First-principles data

Ni6Ga2N [Fm-3m] by vdW-DF3-opt1 => volume 10.7 Å³ per atom
Au13Cu2 [P-1] by PBEsol => volume 16.4 Å³ per atom
Hf4TaNb3N4 [I4mm] by PBEsol => volume 13.8 Å³ per atom
Ta2RuCoSi2 [R-3m] by PBEsol => volume 15.9 Å³ per atom
Zr3RhN [Cmcm] by PBEsol => volume 16.4 Å³ per atom
Y3Pt [Pnma] by PBEsol => volume 26.6 Å³ per atom
K2NiF4-type Cs2AgF4 [I4/mmm] by PET-MAD-S 1.6 (machine-learned potential) => volume 20.7 Å³ per atom [experiment: volume 21.27 Å³/atom (diffraction)]
Nb5SiAs2 [I4/mcm] by r2SCAN => volume 16.3 Å³ per atom
BaSrSi [Pnma] by r2SCAN => volume 36.2 Å³ per atom
MnGa2O4 (manganese gallium oxide) [C2/m] by HSE06 (remark: not the ground state) => volume 10.8 Å³ per atom
Sn4RuP4 [P1] by HSE06 => volume 21.8 Å³ per atom
Ir2Cu2SO5 [Cm] by SevenNet-l3i5 (machine-learned potential) (remark: doubtful: it relaxed to a cell whose proportions differ from the given one's by over 8%) => volume 12.9 Å³ per atom
Na2Li2ZrS3O [Cm] by PBEsol => volume 17.5 Å³ per atom
Mg6SSe5 [P31m] by PBEsol => volume 25.5 Å³ per atom
CaPd2GeP [Fmm2] by r2SCAN => volume 17.7 Å³ per atom
Mn2Zn5 [C2/c] by PBEsol (remark: not the ground state) => volume 13.2 Å³ per atom
MnPd4Cu2Ni2 [Imm2] by MACE-MPA-0 (machine-learned potential) => volume 13.6 Å³ per atom
Sc6Ir5Pt [Cmmm] by PET-OMAD-S (machine-learned potential) => volume 16.4 Å³ per atom
ThZr3N4I4 [I4mm] by SevenNet-l3i5+D3(BJ) (machine-learned potential) => volume 22.9 Å³ per atom
Sr2AgCuO4 [P4/mmm] by r2SCAN => volume 14.0 Å³ per atom
Pb2SeTe [C2/m] by LDA => volume 29.5 Å³ per atom
TiCo [P4/mmm] by PBEsol => volume 12.7 Å³ per atom
In2Sn2BiSb [P-4m2] by rMS-RPBEl => volume 32.8 Å³ per atom
BaPt3 [R-3m] by PBEsol => volume 24.0 Å³ per atom
LaSc2NO2 [P-3m1] by SevenNet-l3i5 (machine-learned potential) => volume 13.3 Å³ per atom
K2MnGeF6 [R-3] by MACE-MPA-0 (machine-learned potential) => volume 16.6 Å³ per atom
Ti2Rh [I4/mmm] by PET-OMat-S (machine-learned potential) => volume 15.4 Å³ per atom
Ba5Se2S2Te [Immm] by r2SCAN => volume 36.7 Å³ per atom
Ga4As3Sb [Pm] by PBEsol => volume 24.1 Å³ per atom
Pb2Sn2TeS3 [P4/mmm] by SevenNet-0 (machine-learned potential) => volume 28.2 Å³ per atom
1T-platinum(IV) sulfide by r2SCAN+D3(BJ)-ATM+SOC => volume 19.0 Å³ per atom [experiment: volume 18.26 Å³/atom (diffraction)]
RbI3 [Pnma] by r2SCAN => volume 45.7 Å³ per atom